{"compound": "monoclinic NaOH", "system": "(010) face, d_slab = 11.8 Å", "method": "r2SCAN", "ionization potential [eV]": 4.36}
{"compound": "orthorhombic tridymite (SiO2)", "space_group": "C2221", "system": "(110) surface, 4.4 Å film", "method": "PBE+D3", "ionization potential [eV]": 8.35, "experiment": "SiO2 (amorphous): ionisation energy 9.4 eV"}
{"compound": "Pt2SSe3", "space_group": "P2/m, no. 10", "system": "two-dimensional structure, 1 ML", "method": "optB88-vdW", "ionization potential [eV]": 4.96}
{"compound": "vacancy-ordered double perovskite Cs2TeI6", "system": "(111) face, d_slab = 20.1 Å", "method": "SCAN", "ionization potential [eV]": 5.98}
{"compound": "Zn2CdS3", "space_group": "Cmc21", "system": "(100) surface, 11.9 Å film", "method": "PBEsol", "ionization potential [eV]": 6.29}
{"compound": "SnSe2", "system": "neutral antisite Se on the Sn sublattice in a sheet, calculated in a cell of 36 atoms", "method": "LDA", "ionization potential [eV]": 6.26}
{"compound": "Cr2BrCl5", "system": "two-dimensional structure", "method": "HSEsol", "remark": "doubtful", "ionization potential [eV]": 7.99}
{"compound": "GaAl2N2As", "space_group": "P21, no. 4", "system": "(100) face, d_slab = 15.5 Å", "method": "HSE06@PBE", "ionization potential [eV]": 5.97}
{"compound": "ZrGeO4", "space_group": "Cmmm", "system": "(010) surface, 10.0 Å film", "method": "PBEsol", "ionization potential [eV]": 6.97}
{"compound": "In6Se5S", "space_group": "Cm, no. 8", "system": "two-dimensional structure, 2-layer", "method": "HSE06@PBE", "remark": "doubtful", "ionization potential [eV]": 6.12}
{"compound": "α-GeSe", "space_group": "Pnma, no. 62", "system": "two-dimensional structure, 4-layer", "method": "rev-vdW-DF2", "ionization potential [eV]": 4.73, "experiment": "GeSe (orthorhombic (GeS-type, Pnma)): ionisation energy 5.47 eV (photoemission)"}
{"compound": "In2GaPAs2", "space_group": "P3m1, no. 156", "system": "(11-20) face, d_slab = 4.2 Å", "method": "PBEsol", "ionization potential [eV]": 5.31}